With RPA@r2SCAN, we obtain for Pb2SnSSe2 (P-3m1) a formation energy per atom of -0.57 eV per atom.
Calculations on BaNiPb3 (I4mm) with vdW-DF-C09 yield an average volume per atom of 27.5 A^3/atom.
With SevenNet-l3i5 (machine-learned potential), we obtain for RbKNaP (P63mc) an average volume per atom of 33.1 A^3/atom.
Calculations on TiCu7 (Fm-3m) with optB86b-vdW (remark: doubtful: it includes the strain energy of another functional's geometry) yield a formation energy per atom of 0.08 eV per atom.
With MACE-MPA-0 (machine-learned potential), we obtain for Nb5Ru (P4/mmm) (biaxial ε∥ = +1%, (001) plane) an average volume per atom of 17.6 A^3/atom.
With rVV10, we obtain for Ta2Sn2S7Se (P3m1) a bulk modulus K of 41 GPa.
With LDA, we obtain for Ag3CuIn4Te8 (P-4) a calculated band gap of 0.00 eV.
Calculations on ordered Zr0.5Ti0.5B (P2_1/c) with r2SCAN yield a DOS within ~0.4 eV of EF of 0.546 states/eV per atom.
Calculations on lithium aluminum disulfide (I-42d) with PET-OMAD-S (machine-learned potential) yield an average volume per atom of 19.5 A^3/atom.
With MACE-MPA-0 (machine-learned potential), we obtain for RuNiAl2 (P4/mmm) (remark: without LO-TO splitting) a top zone-centre optical mode of 375 cm-1.
Calculations on ScNbN2 (P-3m1) with LDA yield a DOS within ~0.4 eV of EF of 0.203 states/eV per atom.
With PET-OMat-S (machine-learned potential), we obtain for Ca2CoPt3 (C2/m) a formation energy per atom of -0.73 eV per atom.
Calculations on CaCuO2 (Cmmm) (at 8 GPa) with HSE12 (remark: doubtful) yield a calculated band gap of 0.24 eV. In the lab, CaCuO2 (P4/mmm) at ambient pressure shows a band gap of 1.5 eV.
Calculations on L11 PtCu (R-3m) (biaxial ε∥ = -1.6%, (10-10) plane) with PBEsol yield an average volume per atom of 13.2 A^3/atom.
With r2SCAN, we obtain for Zr3Pt2NiGe3 (P3m1) (-1% biaxial strain in the (11-20) plane) a mh* (harmonic average over directions) of 0.477 m₀, a ΔE vs. the undeformed cell of 3.223 meV atom⁻¹ and an average in-plane stress (tensile positive) of -2.811 GPa.
Calculations on BaCaSr2Zn2Bi4 (Cm) (biaxial ε∥ = +3%, (001) plane) with B3PW91 yield a calculated band gap of 0.50 eV.
Calculations on TaNb2Mo3 (I4/mmm) with PET-MAD-S 1.6 (machine-learned potential) yield a formation energy per atom of -0.14 eV per atom.
Calculations on AgCuIn2S4 (C2) with MACE-MPA-0 (machine-learned potential) yield an energy difference ΔE with respect to the I-42m ordered configuration of 2.764 meV atom⁻¹.
Calculations on In5NAs4 (I4/mmm) with r2SCAN yield a formation energy per atom of 0.03 eV per atom.
With CAM-B3LYP, we obtain for KNaSrCaI6 (R3) a calculated band gap of 7.63 eV.
Calculations on V4Al3 (I4/mmm) with SCAN yield a calculated band gap of 0.00 eV.
With HSE06, we obtain for Ga2AlN3 (P3m1) (biaxial ε∥ = -2%, (0001) plane) an a-axis lattice constant of 3.094 angstrom, a unit cell dimension c of 15.50 angstrom, a ρ_calc of 5.390 g cm⁻³, an average nearest-neighbor distance of 1.898 angstrom, a shortest center-to-vertex distance in the Al coordination polyhedron of 1.884 angstrom and a d_max from Al to its first coordination shell of 1.885 angstrom.
With rVV10, we obtain for MgPd5Sn (P4/mmm) an elastic stiffness coefficient c33 of 145.2 GPa, an elastic stiffness coefficient c44 of 58.03 GPa, a Hill-averaged Poisson ratio of 0.360, a longitudinal acoustic velocity (polycrystalline average) of 4.318 km s⁻¹, a polycrystalline shear wave velocity of 2.020 km s⁻¹ and a ΘD (elastic) of 259.7 K.
Calculations on TiSSe4O12 (P-1) with PBEsol yield an average volume per atom of 13.7 A^3/atom.
With DD-RSH-CAM, we obtain for Cs2CaSnO4 (P2/m) a calculated lowest direct band-gap energy E_dir of 4.769 eV.
With HSE06, we obtain for HfSn2SiO8 (Pmmm) (remark: doubtful: a label or description may not fit the structure that was computed) an energy difference ΔE with respect to the Immm ordered configuration of 65.16 meV atom⁻¹.
With PET-OMat-S (machine-learned potential), we obtain for Ca2CuFeO3Se (P4/nmm) a minimum optical phonon frequency ω_min at the Γ point (imaginary modes negative) of -60.55 cm-1.
Calculations on WIrCoCu (F-43m) with PBEsol yield an a-axis lattice constant of 5.931 angstrom, a ρ_calc of 15.88 g cm⁻³, an average nearest-neighbor distance of 2.568 angstrom, a shortest center-to-vertex distance in the Ir coordination polyhedron of 2.568 angstrom and a d_max from Ir to its first coordination shell of 2.568 angstrom.
With rev-vdW-DF2, we obtain for zinc dichloride (R-3m) a bulk modulus K of 28 GPa. As measured, ZnCl2 (distorted CdI2 type) has a bulk modulus of 45 GPa (high-pressure form).
Calculations on Be5Fe (F-43m) (uniaxial [001] strain of -1.5%) with PBEsol+DMFT yield a calculated band gap of 0.00 eV.
With PET-OMat-S (machine-learned potential), we obtain for Fe6Cu3PdRu2 (P4/mmm) an elastic stiffness coefficient c44 of 114.2 GPa, a Hill-averaged Poisson ratio of 0.294, a longitudinal acoustic velocity (polycrystalline average) of 5.287 km s⁻¹, a polycrystalline shear wave velocity of 2.854 km s⁻¹ and a ΘD (elastic) of 408.9 K.
With r2SCAN+SOC, we obtain for VRh (Pmma) an average volume per atom of 13.4 A^3/atom. In the lab, VRh (P4/mmm) shows a volume of 13.58 Å³/atom (diffraction).